Within GFN1-xTB (tight binding), B₅N₆Sb (space group R32, no. 155) is found to have a softest optical mode frequency at q = 0 (negative if unstable) of -599.2 1/cm. HfPtS₄ (space group P2/m, no. 10) was studied in SevenNet-0+D3(BJ) (machine-learned potential) (remark: without LO-TO splitting), where its highest Γ-point phonon frequency equals 340 1/cm. Within DFT-LDA, PbSe₅Zn₄ (space group Imm2, no. 44) is found to have a calculated smallest valence-to-conduction band gap at the same k-point of 1.378 eV. potarite (PdHg) (space group P4/mmm) was studied in r2SCAN meta-GGA, where its E_f equals -0.20 eV/atom. Measurements on it find a formation enthalpy of -11.3 kcal/mol, or -0.245 eV/atom. Ge₂O₆SnTi (space group P4mm, no. 99) was studied in DFT (PBEsol), where its softest optical mode frequency at q = 0 (negative if unstable) equals -169.3 1/cm and its direction-averaged optical dielectric constant equals 6.238. Within revTPSS, VNbO4 (space group Cmmm) (on the lattice of TaNbO4) is found to have a magnetic moment per atom of 0.29 μB per atom. Within r2SCAN meta-GGA, HgS₄Se₂Zn₅ (space group Cm, no. 8) (+1% (001) biaxial strain) is found to have a volume per atom of 21.8 Å3/atom. Within DFT (PBE), COW₂ (space group Cc, no. 9) (P = 4 GPa) is found to have a longest O bond length in the first coordination shell of 2.385 Å and a change in cell volume of -1.483 %. Within r2SCAN meta-GGA, IrCo6 (space group Cmcm) (remark: doubtful: it includes the strain energy of another functional's geometry) is found to have an E_f of 0.22 eV/atom. PbS₄Si (space group I4̄, no. 82) (P = 1.5 GPa) was studied in DFT (PBEsol), where its directionally averaged hole effective mass (harmonic mean) equals 0.579 mₑ. Ga₃InO₆ (space group R3, no. 146) (+2.4% (0001) biaxial strain) was studied in GFN1-xTB (tight binding), where its volume per atom equals 11.4 Å3/atom. Within PBE+D3, GaIn₃Sb₄ (space group P4̄3m, no. 215) (remark: doubtful; without LO-TO splitting) is found to have a highest Γ-point phonon frequency of 173 1/cm. MgO₄Zn₃ (space group P3m1, no. 156) was studied in DFT (PBE), where its softest optical mode frequency at q = 0 (negative if unstable) equals 72.50 1/cm. Within PW91, AsFNNa (space group R3m, no. 160) is found to have a calculated smallest valence-to-conduction band gap at the same k-point of 2.148 eV. Within TASK, SnS (space group Pnma) (-2.4% biaxial strain in the (010) plane, other dimensions held) (remark: doubtful: the k-points may have missed a band edge, or a crossing of bands) is found to have a calculated E_gap of 0.90 eV. In experiments on unstrained SnS (Pnma), the band gap is 1.09 eV (300 K, indirect). Al₃AsNP (space group Imm2, no. 44) was studied in PET-OMAD-S (machine-learned potential), where its E_f equals -0.57 eV/atom. Within rVV10, wurtzite MgS (space group P63mc) (started as wurtzite) (remark: doubtful: it includes the strain energy of another functional's geometry) is found to have an E_f of -1.60 eV/atom. Experiment gives MgS (Fm-3m) a formation enthalpy of -346 kJ/mol (298.15 K). Within CHGNet 0.3.0 (machine-learned potential), FeNi₄Ru₃ (space group R3̄m, no. 166) (P = 5 GPa) is found to have a volume per atom of 11.9 Å3/atom. Within rev-vdW-DF2, BNbO₄ (space group Cmmm, no. 65) (at the lattice parameters of BVO₄) (remark: without LO-TO splitting) is found to have a highest Γ-point phonon frequency of 1004 1/cm. An atomically thin sheet of SSeV (in-plane strain: -0.5%, biaxial) was studied in DFT (PBE), where its work function Φ equals 5.18 eV. Within PBE+rVV10L, cubic Laves phase Ni₂Sc is found to have a density of electronic states g(E) within roughly 0.2 eV on either side of the Fermi level of 0.769 states/eV per atom. TaW2Si6 (space group C222) was studied in PET-OMat-S (machine-learned potential), where its bulk modulus B equals 203 GPa. LuScO3 (space group C2/m) was studied in MACE-MPA-0 (machine-learned potential) (remark: without LO-TO splitting), where its highest Γ-point phonon frequency equals 630 1/cm. Within PW91, NiAs2O6 (space group P-31m) (+2% biaxial strain in the (0001) plane, other dimensions held) is found to have a maximum atom-resolved spin moment of 1.642 μ_B. As measured, unstrained NiAs2O6 (P-31m) has an ordered moment of 2.11 μB (for Ni, neutron powder diffraction). Within DFT (PBE), N₂NbRu (space group P6̄, no. 174) (P = 6 GPa) is found to have a calculated E_gap of 0.00 eV. Ga-I (+2% axial strain in the [010] direction) was studied in DFT (PBEsol), where its volume per atom equals 19.6 Å3/atom. Measurements on unstrained Ga (Cmce) find a volume of 19.47 Å³/atom (diffraction). Within revTPSS, Co₂Pd₂RuSi₁₀ (space group I4mm, no. 107) (P = 12 GPa) is found to have a volume per atom of 13.3 Å3/atom. Within MACE-MPA-0 (machine-learned potential), BiO₂Rb (space group R3̄m, no. 166) is found to have an E_f of -1.41 eV/atom. Ni3Sn2Bi2 (space group Cm) was studied in PET-OMat-S (machine-learned potential) (remark: without LO-TO splitting), where its highest Γ-point phonon frequency equals 206 1/cm. Within HSE06@PBE, AlGa₂InO₆ (space group P3̄m1, no. 164) (+1.5% biaxial (101̄0) strain at constant perpendicular cell length) is found to have a calculated smallest valence-to-conduction band gap at the same k-point of 3.310 eV. Within TPSS, C₂Cs₂Pt (space group P3̄m1, no. 164) is found to have a volume per atom of 29.8 Å3/atom. In the lab, it shows a volume of 28.71 Å³/atom (diffraction). hcp Cu (space group P63/mmc) was studied in r2SCAN meta-GGA, where its density of electronic states g(E) within roughly 0.2 eV on either side of the Fermi level equals 0.308 states/eV per atom and its mean Fermi velocity ⟨vF⟩ equals 10.53 10⁵ m/s.